## Ni3Pt3RuMn [P4mm]
r2SCAN meta-GGA results
density of states within about 0.2 eV of the Fermi energy: 0.632 states/eV per atom
spin polarization around the Fermi energy: -43.00 %
largest on-site spin moment: 3.940 μ_B

## Sn3Si [P3m1]
GFN1-xTB (tight binding) results
remark: without LO-TO splitting
top zone-centre optical mode: 336 1/cm

## Mg3ZnO4 [Pm-3m], -1% biaxial strain in the (001) plane
HSE06@PBE results
theoretical min. direct gap: 4.940 eV

## Nb2WMoSe8 [Pmm2], +0.5% biaxial strain in the (010) plane
r2SCAN+D3(BJ) results
density of states within about 0.4 eV of the Fermi energy: 0.478 states/eV per atom

## Cs4Mn3CoF12 [R-3m]
PBE+U results
unit cell dimension a: 6.308 Å
c: 30.99 Å

## 4H-SiC [P63mc]
DFT (PBEsol) results
theoretical Eg: 2.11 eV
lab value: band gap 3.26 eV (4H, indirect)

## TiO2-II [Pbcn]
HSE06 hybrid DFT results
theoretical Eg: 4.18 eV
lab value: TiO2 (Pbcn): band gap 3.18 eV (powder, nanostructure, valence-loss EELS and UV-VIS diffuse reflectance)

## GaIn2P3 [C2221]
MACE-MPA-0 (machine-learned potential) results
compression modulus: 72 GPa

## AlIn2P2As [P3m1]
DFT (PBE) results
C13: 33.00 GPa
C33: 123.4 GPa
C44: 29.27 GPa
isotropic Poisson ratio (VRH): 0.272
theoretical Vickers hardness (Hv, empirical model): 5.019 GPa
isotropic aggregate VP: 4.975 km/s

## fluorite-type barium dichloride
r2SCAN+D3(BJ) results
energy difference ΔE with respect to the P-62m phase: 6.11 meV/atom

## aluminium phosphide (AlP) [R-3m]
DFT (PBE) results
remark: doubtful
mean high-frequency relative permittivity: 11.58
lab value: AlP (F-43m): electronic permittivity 7.5 (300 K)

## zirconium(IV) sulfide (ZrS2), nanosheet, both in-plane lattice constants changed by +1%
DFT (PBE) results
ionization potential: 6.53 eV

## Hf2SnGeO8 [Immm], -2.4% biaxial strain in the (001) plane, other dimensions held
HSE06 hybrid DFT results
theoretical Eg: 3.91 eV

## 2H-zinc(II) sulfide, -1.2% [11-20] uniaxial strain
Stillinger-Weber (force field) results
volume: 19.7 Å3/atom
lab value: unstrained ZnS (P63mc): volume 19.81 Å³/atom (diffraction)

## PbAl2SrO6 [I-42m], lattice parameters set to SrAl2TiO6 values
r2SCAN meta-GGA results
me*: 0.33 m0

## Ge3Sn3N8 [Pm], +1% [001] uniaxial strain
DFT (PBE) results
energy difference ΔE with respect to the unstrained lattice: 0.348 meV/atom
uniaxial stress (tension positive): 1.003 GPa

## PbGe [F-43m]
PW91 results
density of states within about 0.2 eV of the Fermi energy: 0.198 states/eV per atom
average band velocity magnitude at EF: 7.936 10⁵ m/s
energy difference ΔE with respect to the I-4m2 phase: -34.96 meV/atom

## orthorhombic germanium(II) sulfide, (100) plane strained biaxially by +3%
DFT-LDA results
energy difference ΔE with respect to the unstrained lattice: 11.71 meV/atom
mean in-plane stress σ∥ (positive = tensile): 3.012 GPa

## ScCu2GaO4 [P-3m1]
SevenNet-l3i5+D3(BJ) (machine-learned potential) results
lowest optical-branch frequency at the BZ center (negative for an imaginary mode): 49.20 1/cm

## Mn2Ca2N [P4/mmm]
r2SCAN+rVV10 results
remark: doubtful: differences from other cells or methods may come from unequal k-meshes, smearings or other settings
largest on-site spin moment: 4.176 μ_B

## HfAs [Fm-3m]
PET-OMat-S (machine-learned potential) results
compression modulus: 125 GPa

## GaAgPtIn [F-43m]
DFT (PBEsol) results
volume: 17.2 Å3/atom

## ZnHgS2 [Cm], (010) plane strained biaxially by +1.5%
Stillinger-Weber (force field) results
energy difference ΔE with respect to the unstrained lattice: 3.715 meV/atom
mean in-plane stress σ∥ (positive = tensile): 1.736 GPa

## MoWS4 [Pm], (001) plane strained biaxially by +1.5%
GW (G0W0@PBEsol) results
theoretical min. direct gap: 2.059 eV
lab value: unstrained MoWS4 (alloy, P63/mmc): smallest direct gap 1.85 eV (photoluminescence)